compound; space group; case; method; theoretical band gap [eV]; measured
YPd2Au8; -; (100)-oriented slab, approximately 7 Å thick, indexed in the unit cell of the ordered structure; rev-vdW-DF2; 0.0; -
Li2O; P42/mnm; (001) surface, 9.2 Å film; HISS; 5.1; bulk Li2O (Fm-3m): optical gap = 6.6 eV (optical absorption)
monoclinic Na2US3(010) slab; C2/m; slab thickness = 5.9 Å; hybrid DFT (HSE06); 2.3; -
orthorhombic ordered Cd0.6Zn0.4S0.6Se0.4(100) slab; Imm2; slab thickness = 6.0 Å; hybrid DFT (HSE06); 2.4; -
tetragonal SrB2C2(100) slab; I4/mcm; slab thickness = 10.8 Å; GAM; 1.3; -
orthorhombic LuScS2Br2; Pmm2; two-dimensional structure, layer count 2; HISS; 3.8; -
monoclinic ordered Zn0.375Cd0.625S; Pm; -; hybrid DFT (HSE06); 2.4; -
tetragonal Au5Ag2Cu(100) slab; I4/mmm; slab thickness = 4.0 Å; hybrid DFT (HSE06); 0.0; -
rhombohedral HfSeH2; R-3m; two-dimensional structure, layer count 3; TASK; 1.5; -
hexagonal TiSe2; P63/mmc; -; HSE12s; 0.0; TiSe2 (1T, normal state (1x1x1), P-3m1): band gap = 0.07 eV (300 K, earlier equilibrium experiments)
monoclinic ordered Ba0.5Sr0.5GaF5; C2; -; DFT-PBEsol; 5.6; -
hexagonal Co(0001) slab; P6/mmm; slab thickness = 10.4 Å; HISS; 0.0; bulk Co (P63/mmc): band gap = 0 eV (a metal, no gap)